Simulation summary

1. zinc-blende SiGe [F-43m], (110) surface, 3.9 Å film, hydrogen-capped: LDA electron affinity 3.0 eV
2. (101̄0)-oriented AlN surface, 5.4-Å-thick slab: PBEsol electron affinity 3.2 eV; vs lab value: AlN (wurtzite, P63mc): electron affinity 1.9 eV (298 K)
3. (112̄0)-oriented ordered GaAs₀.₅Sb₀.₅ surface [P3m1, #156], 4.2-Å-thick slab: PBE electron affinity 3.7 eV
4. Na₂HCl, (112̄0) slab, ~7 Å thick ({110} of the parent cubic lattice), outermost Cl replaced by F: LDA electron affinity 1.3 eV
5. ordered WSe₀.₅Te₁.₅ [C2/m, #12], two-dimensional crystal, N = 2 layers: rev-vdW-DF2 electron affinity 4.0 eV
6. rutile SnO2 [P42/mnm], (001) surface, 4.8 Å film: PBEsol electron affinity 5.7 eV; vs lab value: SnO2 (P42/mnm): electron affinity 4.9 eV
7. ordered GaTe₀.₅Se₀.₅ [R3m, #160], two-dimensional crystal, 1L nanosheet: SCAN (remark: doubtful) electron affinity 3.7 eV
8. SnGeSe2 [Pmc21], sheet, 1 layer: PBE0@PBE (remark: doubtful) electron affinity 3.2 eV
9. YCoO3 [R-3c], (11-20) surface, 5.3 Å film: LDA electron affinity 5.1 eV
10. (101)-oriented tetragonal TlSe surface [I4/mcm, #140], 10.8-Å-thick slab: PW91 electron affinity 4.2 eV
11. (010)-oriented chalcostibite-type CuSbSe₂ surface, 10.1-Å-thick slab: PBEsol electron affinity 4.3 eV; vs lab value: CuSbSe2 (Pnma): electron affinity 3.84 eV (hydrazine solution-processed film, from valence band edge plus gap)
12. SnSb₂Te₄ [R3̄m, #166], two-dimensional crystal, N = 2 layers: HSE06 electron affinity 4.3 eV
13. SnGeSSe₃ [Cm, #8], two-dimensional crystal, 1L nanosheet: PBE+D3(BJ) (remark: doubtful) electron affinity 5.6 eV
14. Ruddlesden-Popper Ba2SnO4 [I4/mmm], (001) surface, 19.9 Å film: HSE06@PBE electron affinity 1.0 eV
15. (010)-oriented SnGeSb₂Te₅ surface [Cm, #8], 6.2-Å-thick slab: r2SCAN electron affinity 3.7 eV
16. Sn₂GeSe₆, two-dimensional crystal: HSE06+D3(BJ) electron affinity 5.4 eV
17. (100)-oriented monoclinic InGaO₃ surface, 12.7-Å-thick slab: PBEsol+D3 electron affinity 5.0 eV
18. (112̄0)-oriented GaAl₂Sb₃ surface [P3m1, #156], 8.7-Å-thick slab: LDA electron affinity 4.3 eV
19. (110)-oriented MgPb₄SnS₆ surface [P2/m, #10], 10.8-Å-thick slab: PBEsol electron affinity 4.1 eV
20. (112̄0)-oriented ordered Mg₀.₅Zn₀.₅O surface [P3m1, #156], 6.6-Å-thick slab: PBE electron affinity 3.6 eV
21. (010)-oriented Ti₂N₂O surface [Cmc2₁, #36], 6.1-Å-thick slab: PBE electron affinity 2.8 eV
22. (010)-oriented CaV₂O₆ surface [C2/m, #12], 7.3-Å-thick slab: PBE electron affinity 4.3 eV
23. Sb2SeS2, sheet: PBE0@PBE electron affinity 4.7 eV
24. (100)-oriented InGa₂PAs₂ surface [Imm2, #44], 4.1-Å-thick slab: r2SCAN electron affinity 3.5 eV
25. (110)-oriented rock-salt CaTe surface, 6.7-Å-thick slab: revPBE electron affinity 2.8 eV; vs lab value: CaTe (Fm-3m): electron affinity 3.53 eV (temperature dependence of conductivity and thermionic emission)
26. (101̄0)-oriented LiSbTe₂ surface [P3̄m1, #164], 11.1-Å-thick slab: PBEsol electron affinity 4.2 eV
27. (001)-oriented rutile-type CrO₂ surface, 5.8-Å-thick slab: PBEsol electron affinity 5.6 eV
28. Sn₃SeS₅ [R3, #146], two-dimensional crystal, N = 2 layers: LDA (remark: doubtful) electron affinity 5.5 eV
29. CrFeBr₆ [R3, #146], two-dimensional crystal, N = 2 layers: LDA (remark: not the ground state) electron affinity 6.3 eV
30. WMoSe3Te [Pmc21], sheet, 2 layers: PBE+D3(BJ) (remark: doubtful) electron affinity 4.3 eV
31. HfO2, (001) film, about 8 Å thick, with Ta for the outermost Hf: PBE electron affinity 3.2 eV
32. PbBr₂ [Pnma, #62], two-dimensional crystal, N = 2 layers: rev-vdW-DF2 electron affinity 4.5 eV